We ran HSE06 on a neutral vacancy on the magnesium sublattice (next to 1 Cu, 2 Ir, 5 La and 4 Mg) in Mg₄La₂IrCu [Amm2, no. 38] (24-atom supercell, referenced to the pure elements) (remark: doubtful: it includes the strain energy of another functional's geometry) and found that its formation energy is 1.8 eV. When ZnSiAs2 [Ama2] is calculated with r2SCAN, the volume is 22 Å³/atom. We ran r2SCAN on a neutral vacancy on the nickel sublattice in CaNi₃Al₂ [P6/mmm, no. 191] (36-atom supercell, referenced to the pure elements) and found that its formation energy is 1.6 eV. We ran r2SCAN-L on Sb₄AsTe₇ [P-3m1, no. 164] and found that its density of states within about 0.4 eV of the Fermi level is 0.390 states/eV per atom. When Ca₄RhAg₃ (10-10) [R-3m, no. 166] (4.4 Å thick layer) is calculated with PBEsol (remark: doubtful), the density of states within about 0.2 eV of the Fermi level is 0.560 states/eV per atom. Experiment gives TiPd3 (Pm-3m) a volume of 13.94 Å³/atom (diffraction). When L12 TiPd₃ [Pm-3m, no. 221] is calculated with r2SCAN, the volume is 15 Å³/atom. When a substitutional lead impurity at the gallium site in La₅Ru₃Ga₂ [I2₁3, no. 199] (sublattice concentration 1/8) is calculated with PBEsol (remark: doubtful), the substitution energy is 0.5 eV. When a substitutional copper impurity at the platinum site in V₇Pt [Im-3m, no. 229] (sublattice concentration 1/4) is calculated with HSE06, the density of states within about 0.4 eV of the Fermi level is 0.901 states/eV per atom. When potassium borohydride (100) [P4₂/nmc, no. 137] (7.0 Å thick layer) is calculated with LDA, the calculated band gap is 4.9 eV. When VNbO₄ (001) [C2/m, no. 12] (12.5 Å thick layer) is calculated with HSE06, the ionization energy is 5.5 eV. We ran HSE06+D3(BJ) on a neutral vacancy on the sulfur sublattice (site 4 of 7) in Hf₃TaS₇Se [P3m1, no. 156] (36-atom supercell, referenced to the pure elements) (remark: doubtful: it includes the strain energy of another functional's geometry) and found that its formation energy is 2.9 eV. When SrAu₂Zn₂ (100) [I4/mmm, no. 139] (6.3 Å thick layer) is calculated with r2SCAN+D3(BJ) (remark: doubtful), the density of states within about 0.2 eV of the Fermi level is 0.365 states/eV per atom. We ran PBEsol on iron(II) fluoride (110) [C2/m, no. 12] (12.0 Å thick layer) (remark: not the ground state) and found that its surface energy is 0.3 J/m2. We ran PBEsol on TaPd₅Al₄ (110) [P4/mmm, no. 123] (8.4 Å thick layer) and found that its density of states within about 0.2 eV of the Fermi level is 0.499 states/eV per atom. When neutral oxygen at an interstitial site in ZrTa₃C₄ [R-3m, no. 166] (32-atom supercell, referenced to the pure elements) is calculated with mBEEF (remark: doubtful: it includes the strain energy of another functional's geometry), the formation energy is 1.2 eV. We ran r2SCAN on Rh₃Ni (111) [Pm-3m, no. 221] (8.6 Å thick layer) (remark: doubtful) and found that its net magnetic moment is 0.7 μB/atom.